M05 predicts that Fe1 P4 Ru1 in P2/m, monoclinic has a calculated band gap E$_{g}$ of 1.74 eV. r²SCANh gives S2 Sb3 Sc1 Se4 in Pm, monoclinic a calculated band gap E$_{g}$ of 1.27 eV. HSE12s+SOC gives Al2 Nb2 V1 W1 in C2/m, monoclinic a calculated band gap E$_{g}$ of 0.00 eV. DFT-HSE06 gives Pd2 Tl3 in P-3m1, trigonal (-2.4% (10-10) biaxial strain, out-of-plane dimension fixed) a calculated band gap E$_{g}$ of 0.00 eV. HSEsol gives Ca3 O6 W1 in C2/m, monoclinic a calculated band gap E$_{g}$ of 4.66 eV. When Ca3 O6 W1 (P21/c) is measured, the band gap is 3.6 eV (powder, diffuse reflectance). DFT-PBEsol gives bromellite (BeO) ([11-20], [0001] shear strain component = +5.4%) a calculated band gap E$_{g}$ of 7.30 eV. When unstrained BeO (wurtzite, P63mc) is measured, the band gap is 10.6 eV. DFT-HSE06 predicts that kesterite Cu$_{2}$ZnSnS$_{4}$ has a calculated band gap E$_{g}$ of 1.31 eV. DFT-HSE06 gives CoPt in Pmma (remark: not the ground state) a calculated band gap E$_{g}$ of 0.00 eV. As measured, CoPt (P4/mmm) has a band gap of 0 eV (metallic, no gap). DFT-PBEsol predicts that Ca2 F1 N2 in C2/c, monoclinic (-1% equibiaxial strain in (001)) has a calculated band gap E$_{g}$ of 0.00 eV. evGW0@r²SCAN predicts that AlCl2I in C2/m has a calculated band gap E$_{g}$ of 6.79 eV. DD-r²SCANH gives Na1 S1 Se1 Y1 in Cmmm, orthorhombic a calculated band gap E$_{g}$ of 3.15 eV. mTASK gives Br1 I1 Sn1 in C2/m, monoclinic a calculated band gap E$_{g}$ of 3.28 eV. RS-DDH gives AgPN2 in I-42d a calculated band gap E$_{g}$ of 3.58 eV. optB88-vdW predicts that F3 Tl1 Zn1 in Pm-3m, cubic has a calculated band gap E$_{g}$ of 4.05 eV. DFT-HSE06 predicts that La2C in P-3m1 has a calculated band gap E$_{g}$ of 0.00 eV. GW (G₀W₀@r²SCAN) predicts that Ga1 In3 N7 Sc3 in R3m, rhombohedral has a calculated band gap E$_{g}$ of 1.99 eV.